## monoclinic HfZr5N4 (C2/m)
r²SCAN results
density: 7.93 g/cc
decomposition energy ΔE_d (compound minus competing phases): 52 meV/atom
cohesive energy (E_coh): 6.96 eV/atom
density of states at the Fermi level: 0.48 per eV per atom

## orthorhombic ZrPd2Zn (Pmmn)
r²SCAN results
volume per atom: 16 Å3/atom

## cubic K3OI (Pm-3m)
r2SCAN+rVV10 results
density: 2.99 g/cc
decomposition energy ΔE_d (compound minus competing phases): -4 meV/atom
cohesive energy (E_coh): 2.85 eV/atom

## CuZnGaTe3 (Cm)
HSE06 results
ΔE_f: -0.5 eV/atom

## cuprite Cu2O, neutral O monovacancy, oxygen-rich environment
HSE06 results
defect formation energy: 2.7 eV

## orthorhombic ScAl2 (Cmmm)
r²SCAN results
density: 3.04 g/cc
decomposition energy ΔE_d (compound minus competing phases): 72 meV/atom
cohesive energy (E_coh): 4.20 eV/atom
density of states at the Fermi level: 0.46 per eV per atom
experiment: ScAl2 (Fd-3m): density 3.017 g/cm³ (X-ray density)

## BaZrTeO6 (P312)
r2SCAN+rVV10 results
net magnetic moment μ: 0.0 μB/atom

## Cu8Sn3AsS12 (P1)
B3LYP results
ΔE_f: -0.4 eV/atom

## tetragonal GdCuSb2 (P4/nmm), (112) slab
r²SCAN results
surface energy σ: 0.8 J/m2

## cubic Cu2HfIn (Fm-3m)
r²SCAN results
shear elastic modulus: 57 GPa
modulus of elasticity in tension: 150 GPa

## tetragonal Al4C2SeS (I-4)
the study of doping limits (r2SCAN, against HSE06's band edges) results
n-type Fermi-level pinning position below the conduction band edge: -0.85 eV
lowest Fermi level attainable by p-type doping, referenced to the VBM: 1.14 eV

## ilmenite-type CoTiO3
HSE06 results
maximum magnetic moment on an individual atom: 2.60 μ_B
J_s: 0.00 T
min(E_non-FM) − E_FM: -3 meV per magnetic atom
experiment: ordered moment 3.08 μB (ilmenite, for Co, 1.5 K, neutron powder diffraction)

## tetragonal Zn8Ga16Ge7N32Po (I-42m)
r2SCANh results
net magnetic moment μ: 0.0 μB/atom

## orthorhombic Sc4C2Se (Cmcm)
r²SCAN results
net magnetic moment μ: 0.0 μB/atom

## Li2CuW2O8 (P-1)
r2SCAN+U results
net magnetic moment μ: 0.0 μB/atom

## cubic Zn3BeTe4 (P-43m)
r2SCAN+rVV10 results
volume per atom: 27 Å3/atom

## orthorhombic HfRh6Al5 (Cmmm), (010) slab
RPA, on RPBE's structures results
E_ads^RPA(CO): -1.34 eV

## orthorhombic ScCu2In5 (Cmcm), (010) slab, slab: large
the study of adsorption in BEEF-vdW (on RPBE's structures) results
σ_BEEF-vdW(ΔE_ads(H)): 0.14 eV
σ_BEEF-vdW(ΔE_ads(S)): 0.21 eV
Bayesian error estimate (BEEF-vdW) for the difference in hydrogen and sulfur adsorption energies: 0.23 eV

## orthorhombic Sn4TeSe3 (Pmn2_1)
r2SCAN+rVV10 results
volume per atom: 29 Å3/atom

## orthorhombic HfTi2N3 (Immm), pair: Hf Ti
a learned potential, in random cells that it relaxed and DFT didn't results
E_ord (MLIP energies, cells relaxed with the MLIP and not DFT): 1 meV/atom

## tetragonal Hg2Cd3SeS4 (I-4m2)
HSE06 results
calculated energy gap: 1.0 eV

## orthorhombic BaIn2Te2Se2 (F222)
r2SCAN+rVV10 results
B_0: 27 GPa

## rhombohedral Li2Mg2Cu (R-3m), (01-18) slab
LDA results
work function: 3.5 eV

## fergusonite TbNbO4, (010) slab
r2SCAN+rVV10 results
remark: 4f levels left out
E_vac − E_CBM (semilocal DFT): 3.55 eV
ionization potential (semilocal DFT): 7.68 eV